First-principles data

HSE06 gives Ca3NbN3 [Cmcm, #63] a calculated minimum direct band gap of 1.280 eV and a harmonic mean of the directional hole effective masses of 0.496 m0. B3LYP gives Cd3SbBr3 [Pm, #6] a calculated minimum direct band gap of 1.816 eV. In experiments on unstrained BaZrO3 (cubic perovskite, Pm-3m), the smallest direct gap is 5.3 eV (Gamma-Gamma). HSE06 predicts that cubic barium zirconate [Pm-3m, #221] (-3% biaxial strain in the (110) plane) has a calculated minimum direct band gap of 4.773 eV and a harmonic mean of the directional hole effective masses of 1.210 m0. SOGGA gives Pb3GeTeSSe2 [C2/m, #12] a calculated minimum direct band gap of 0.306 eV. HSE06+D3 predicts that In4Ga2Te3Se3 [P3m1, #156] has a calculated minimum direct band gap of 1.013 eV. LDA predicts that Mo3S3SeTe2 [Cm, #8] has a calculated minimum direct band gap of 0.829 eV. HSE06 gives ordered CdS0.2Se0.2Te0.6 [R3m, #160] a calculated minimum direct band gap of 0.991 eV. HSE06 gives a sheet of InI3 a calculated minimum direct band gap of 2.975 eV and a harmonic mean of the directional hole effective masses of 0.617 m0. revM06 predicts that TlGaF6 [R-3, #148] (+3% biaxial strain in the (0001) plane) has a calculated minimum direct band gap of 7.215 eV. r²SCAN+D3(BJ) predicts that NbSeBr2 [C2] has a calculated minimum direct band gap of 1.146 eV. Hartree-Fock gives BaScCuSe3 [Cmcm, #63] (+3% uniaxial strain along [100]) a calculated minimum direct band gap of 8.117 eV. Experimentally, unstrained TaNO (C2/m) has a smallest direct gap of 2.59 eV (powder, optical). HLE17 gives TaNO [C2/m, #12] (+1.6% biaxial strain in the (100) plane) a calculated minimum direct band gap of 2.390 eV. HSE06+D3(BJ) gives C16H12O2Se9 [P-1, #2] a calculated minimum direct band gap of 1.944 eV and a harmonic mean of the directional hole effective masses of 2.012 m0. HISS gives Pb3SnSeTe3 [R3m, #160] a calculated minimum direct band gap of 0.812 eV. B3LYP gives ordered As2S1.5Te1.5 [Cm, #8] a calculated minimum direct band gap of 1.354 eV. evGW0@PBEsol predicts that Ge2Bi2Te5 [Cm, #8] (+1.6% biaxial strain in the (100) plane) has a calculated minimum direct band gap of 0.587 eV. DD-r²SCANH predicts that Mg4PbSiO8 [P3m1, #156] has a calculated minimum direct band gap of 5.065 eV and a median optical excitation energy of 13.11 eV. HSE06 predicts that Bi2Te3O10 [C2/c, #15] has a calculated minimum direct band gap of 4.088 eV. Measurements on unstrained AgAlSe2 (I-42d) find a band gap of 2.5 eV. HSE06 predicts that chalcopyrite silver aluminum selenide [I-42d, #122] (-1.6% uniaxial strain along [110]) has a calculated minimum direct band gap of 2.365 eV, a median optical excitation energy of 6.635 eV, a strain energy Es of 1.162 meV/atom and a uniaxial stress (tension positive) of -0.906 GPa. HSE12 predicts that ordered Cd0.6Hg0.4S [Imm2, #44] has a calculated minimum direct band gap of 1.597 eV. B3LYP predicts that AuCl3 (gold(III) chloride) [P2_1/c, #14] (at 8 GPa) has a calculated minimum direct band gap of 2.645 eV. LDA gives SiTe (silicon monotelluride) [C2, #5] (+1% uniaxial strain along [100]) (remark: doubtful: the gap is so narrow that the bands may be crossed or inverted) a calculated minimum direct band gap of 0.283 eV. HSE06+D3 predicts that Sb4TeSe3Cl4 [P3m1, #156] (on the lattice of Sb4TeSe3Br4) has a calculated minimum direct band gap of 1.791 eV and a harmonic mean of the directional hole effective masses of 1.151 m0. GW (G0W0@LDA) gives TiPdPb [F-43m, #216] a calculated minimum direct band gap of 1.265 eV.